Simulation summary

Sn2SbTe (No. 160)
functional: r2SCAN+rVV10
formation energy per atom: -0.1 eV/atom

CdZn3Se4 (P-43m)
functional: r2SCAN
formation energy per atom: -0.8 eV/atom

(Bi0.9585V0.0415)2Te3 (No. 166), random alloy
functional: r2SCAN+rVV10
formation energy per atom: -0.3 eV/atom

Sr3As4 (Fdd2)
functional: r2SCAN+rVV10
formation energy per atom: -1.2 eV/atom

FeCl2 (C2/m)
functional: r2SCAN+U+rVV10
formation energy per atom: -1.2 eV/atom
experiment: FeCl2 (lawrencite, R-3m): formation enthalpy = -341.8 kJ/mol (298 K)

BaSbSe2F (No. 2)
functional: r2SCAN+rVV10
formation energy per atom: -1.9 eV/atom

Mo0.75Sn0.25Ni3 (No. 59), random alloy
functional: r2SCAN
formation energy per atom: -0.1 eV/atom

MnIr0.75Pd0.25 (No. 123), random alloy
functional: r2SCAN
formation energy per atom: -0.4 eV/atom

gamma-Si3N4 (Fd-3m)
functional: r2SCAN
formation energy per atom: -1.1 eV/atom
experiment: formation enthalpy = -776 kJ/mol (powder, oxide melt drop solution calorimetry)

Cr0.5Mn0.5B4 (Pnnm), random alloy
functional: r2SCAN
formation energy per atom: -0.3 eV/atom

SrMo0.75Ge0.25O3 (P4/mmm), random alloy
functional: r2SCAN+U
formation energy per atom: -2.6 eV/atom

WO(P2O7) (C2/m)
functional: r2SCAN+rVV10
formation energy per atom: -2.3 eV/atom

Lu2RuTiO7 (No. 227), random alloy
functional: r2SCAN
formation energy per atom: -3.0 eV/atom

(La0.9Bi0.1)2Sn2O7 (No. 227), random alloy
functional: r2SCAN
remark: The cell didn't keep the structure that is given, since the atoms of one kind of site moved 0.08 Å together, so its values are those of a distorted form
formation energy per atom: -2.7 eV/atom

GaH2P3O10·2H2O (No. 13)
functional: r2SCAN+rVV10
formation energy per atom: -1.8 eV/atom

AuBa2Si (No. 160)
functional: r2SCAN+rVV10
formation energy per atom: -0.6 eV/atom

Ga4Ba3O9 (No. 2)
functional: r2SCAN
formation energy per atom: -2.5 eV/atom

Ru0.5Fe0.5Si (No. 221), random alloy
functional: r2SCAN
formation energy per atom: -0.4 eV/atom

Ag0.492Al0.508 (No. 225), random alloy
functional: r2SCAN
formation energy per atom: 0.0 eV/atom

Ta2V0.5Ni0.5O6 (No. 136), random alloy
functional: r2SCAN+U
formation energy per atom: -2.9 eV/atom

Lu0.25Y0.75VO3 (No. 62), random alloy
functional: r2SCAN+U
formation energy per atom: -3.3 eV/atom

SbPS (No. 1)
functional: r2SCAN+rVV10
formation energy per atom: -0.1 eV/atom

InPSb (Sb content 51.1%) (No. 216), random alloy
functional: r2SCAN+rVV10
formation energy per atom: -0.2 eV/atom

Ca3N2 (No. 206)
functional: r2SCAN
formation energy per atom: -1.0 eV/atom
experiment: formation enthalpy = -0.895 eV/atom

Ge0.625Cu0.375Se (No. 62), random alloy
functional: r2SCAN+rVV10
remark: The cell didn't keep the structure that is given, since its atoms moved up to 1.9 Å from their sites, so its values are those of a distorted form
formation energy per atom: -0.1 eV/atom

IrCrCl6 (No. 5)
functional: r2SCAN+U+rVV10
formation energy per atom: -1.1 eV/atom

Co(HSeO3)2·2H2O (No. 14)
functional: r2SCAN+U+rVV10
formation energy per atom: -1.1 eV/atom

anosovite-type Ta3N5
functional: r2SCAN
formation energy per atom: -1.3 eV/atom
experiment: formation enthalpy = -849.8 kJ/mol (powder, high-temperature oxide melt drop solution calorimetry)

Ba4Zr3O10 (I4/mmm)
functional: r2SCAN
formation energy per atom: -3.5 eV/atom

Nb3Te0.25Pb0.75 (No. 223), random alloy
functional: r2SCAN
formation energy per atom: -0.1 eV/atom

AgIn0.75Al0.25Te2 (No. 122), random alloy
functional: r2SCAN+rVV10
formation energy per atom: -0.3 eV/atom

Ca2PtGe3 (P6/mmm)
functional: r2SCAN
formation energy per atom: -0.8 eV/atom